crystal  symmetry  system  functional  result  expt.
AgAlOSe  Pmm2, No. 25  at 1 GPa  PBE+D3(BJ)  length of lattice vector a 2.893 Å; b-axis lattice constant 5.135 Å; c-axis lattice parameter 6.150 Å; density ρ 4.178 g/cc; ⟨dNN⟩ 2.160 Å; shortest bond length from Ag to its first coordination sphere 2.604 Å  -
GdV2Fe10  Immm  -  PBE+U  length of lattice vector a 4.680 Å; b-axis lattice constant 8.456 Å; c-axis lattice parameter 8.528 Å  -
InHF2  P4/mmm, No. 123  -1.5% biaxial strain in the (001) plane  PBE  length of lattice vector a 4.190 Å; c-axis lattice parameter 3.722 Å; density ρ 3.908 g/cc; ⟨dNN⟩ 1.978 Å; shortest bond length from F to its first coordination sphere 2.095 Å; longest F bond length in the first coordination shell 2.095 Å  -
VSn3S7Se  P3m1, No. 156  +2% biaxial strain in the (0001) plane  rev-vdW-DF2  length of lattice vector a 3.694 Å; c-axis lattice parameter 22.95 Å; density ρ 4.349 g/cc; ⟨dNN⟩ 2.570 Å; shortest bond length from Sn to its first coordination sphere 2.595 Å; longest Sn bond length in the first coordination shell 2.695 Å  -
BaCaSb4  Pm  +0.8% biaxial strain in the (001) plane  PBE  length of lattice vector a 4.900 Å; b-axis lattice constant 4.408 Å; c-axis lattice parameter 9.432 Å; density ρ 5.559 g/cc; ⟨dNN⟩ 3.126 Å; shortest bond length from Ca to its first coordination sphere 3.333 Å  -
Ga3AlP2As2  Pmm2, No. 25  +2% uniaxial strain along [001]  PBE  length of lattice vector a 3.955 Å; b-axis lattice constant 3.956 Å; c-axis lattice parameter 11.45 Å; density ρ 4.151 g/cc; ⟨dNN⟩ 2.426 Å; shortest bond length from Al to its first coordination sphere 2.406 Å  -
CoAg2Cu5 intermetallic  P3m1, No. 156  -2.25% uniaxial strain along [1-100]  PBE  length of lattice vector a 2.642 Å; c-axis lattice parameter 17.43 Å; density ρ 9.176 g/cc; ⟨dNN⟩ 2.568 Å; shortest bond length from Co to its first coordination sphere 2.532 Å; longest Co bond length in the first coordination shell 2.789 Å  -
ZnIn2Te4  I-4  -0.5% biaxial strain in the (001) plane  LDA  length of lattice vector a 6.010 Å; c-axis lattice parameter 12.24 Å; density ρ 6.053 g/cc; ⟨dNN⟩ 2.668 Å; shortest bond length from Zn to its first coordination sphere 2.620 Å; longest Zn bond length in the first coordination shell 2.620 Å  unstrained ZnIn2Te4 (defect chalcopyrite, I-4): a = 6.122, c = 12.24 Å (298 K), density 5.83 g/cm³
Hf4CN3  C2/m, No. 12  -1.5% biaxial strain in the (001) plane  PBE  length of lattice vector a 10.54 Å; b-axis lattice constant 3.180 Å; c-axis lattice parameter 5.645 Å; density ρ 13.69 g/cc; ⟨dNN⟩ 2.247 Å; shortest bond length from C to its first coordination sphere 2.246 Å  -
HfSiO4 (hafnium silicate)  R-3m, No. 166  -0.75% biaxial strain in the (0001) plane  PBE  length of lattice vector a 5.800 Å; c-axis lattice parameter 28.64 Å; density ρ 3.231 g/cc; ⟨dNN⟩ 1.703 Å; shortest bond length from O to its first coordination sphere 1.621 Å; longest O bond length in the first coordination shell 1.946 Å  unstrained HfSiO4 (hafnon (zircon type), I41/amd): density 6.97 g/cm³
AuInSSe  Pmm2, No. 25  -  PBE+D3(BJ)  length of lattice vector a 4.204 Å; b-axis lattice constant 4.270 Å; c-axis lattice parameter 4.992 Å; density ρ 7.836 g/cc; ⟨dNN⟩ 2.642 Å  -
calcium chromium oxide Ca2CrO4  I4/mmm, No. 139  -1.5% biaxial strain in the (001) plane  PBE  length of lattice vector a 3.659 Å; c-axis lattice parameter 12.20 Å; density ρ 3.987 g/cc; ⟨dNN⟩ 2.009 Å; shortest bond length from Ca to its first coordination sphere 2.288 Å; longest Ca bond length in the first coordination shell 2.288 Å  -
Pd2TeSe3  P2_1, No. 4  +1.6% biaxial strain in the (010) plane  PBEsol  length of lattice vector a 6.357 Å; b-axis lattice constant 6.147 Å; c-axis lattice parameter 6.368 Å; density ρ 7.707 g/cc; ⟨dNN⟩ 2.546 Å; shortest bond length from Se to its first coordination sphere 2.484 Å  -
W2SeTe3  P3m1, No. 156  -  rev-vdW-DF2  length of lattice vector a 3.476 Å; c-axis lattice parameter 13.86 Å; density ρ 9.503 g/cc; ⟨dNN⟩ 2.677 Å  -
cadmium nickel oxide CdNiO2  R-3m, No. 166  -  PBEsol  length of lattice vector a 3.121 Å; c-axis lattice parameter 15.41 Å; density ρ 7.782 g/cc; ⟨dNN⟩ 2.160 Å  -
scandium aluminum nitride Sc3AlN4  P2_1/m, No. 11  -  r2SCAN  length of lattice vector a 5.402 Å; b-axis lattice constant 3.113 Å; c-axis lattice parameter 10.32 Å; density ρ 4.231 g/cc; ⟨dNN⟩ 2.170 Å; lattice angle β of the conventional cell 99.69 °  -
3R-molybdenum disulfide  -  +1% uniaxial strain along [0001]  PBE+D3(BJ)  length of lattice vector a 3.150 Å; c-axis lattice parameter 18.14 Å; density ρ 5.114 g/cc; ⟨dNN⟩ 2.399 Å; shortest bond length from S to its first coordination sphere 2.399 Å; longest S bond length in the first coordination shell 2.400 Å  unstrained MoS2 (3R, R3m): density 5.0098 g/cm³ (single crystal); unstrained MoS2 (molybdenite-3R, R3m): a = 3.16, c = 18.45 Å
AlTaS4  Cmmm  -1% uniaxial strain along [100]  PBEsol  length of lattice vector a 7.930 Å; b-axis lattice constant 8.452 Å; c-axis lattice parameter 3.450 Å; density ρ 4.828 g/cc; ⟨dNN⟩ 2.364 Å; shortest bond length from S to its first coordination sphere 2.311 Å  -
CuGaSeTe  I2_12_12_1, No. 24  +2% biaxial strain in the (001) plane  LDA  length of lattice vector a 5.831 Å; b-axis lattice constant 5.841 Å; c-axis lattice parameter 11.12 Å; density ρ 5.962 g/cc; ⟨dNN⟩ 2.441 Å; shortest bond length from Se to its first coordination sphere 2.395 Å  -
Pb5SiC2  P3m1, No. 156  -0.75% biaxial strain in the (0001) plane  PBEsol  length of lattice vector a 3.302 Å; c-axis lattice parameter 19.02 Å; density ρ 10.06 g/cc; ⟨dNN⟩ 2.484 Å; shortest bond length from C to its first coordination sphere 1.430 Å; longest C bond length in the first coordination shell 1.430 Å  -
W2S3Se  P3m1, No. 156  -1% biaxial strain in the (0001) plane  PBE+D3(BJ)  length of lattice vector a 3.152 Å; c-axis lattice parameter 12.34 Å; density ρ 8.488 g/cc; ⟨dNN⟩ 2.423 Å; shortest bond length from S to its first coordination sphere 2.400 Å; longest S bond length in the first coordination shell 2.408 Å  -
Cr2CoP3  Pm  -  PBE  length of lattice vector a 5.262 Å; b-axis lattice constant 3.104 Å; c-axis lattice parameter 17.67 Å; lattice angle β of the conventional cell 90.20 °  -
magnesium zinc oxide MgZn2O3  Cm, No. 8  Cm order with 50% unlike pairs  PBEsol  length of lattice vector a 11.77 Å; b-axis lattice constant 3.259 Å; c-axis lattice parameter 7.648 Å; density ρ 4.747 g/cc; ⟨dNN⟩ 1.968 Å; lattice angle β of the conventional cell 104.4 °  -
baddeleyite-type hafnium oxide  -  at 7.5 GPa  PBEsol  length of lattice vector a 4.984 Å; b-axis lattice constant 5.153 Å; c-axis lattice parameter 5.109 Å; density ρ 10.78 g/cc; ⟨dNN⟩ 2.043 Å  HfO2 (P21/c): a = 5.117, b = 5.175, c = 5.291 Å (on the paper's own axes); HfO2 (monoclinic, baddeleyite type, P21/c) at ambient pressure: density 10.108 g/cm³ (298 K, X-ray density)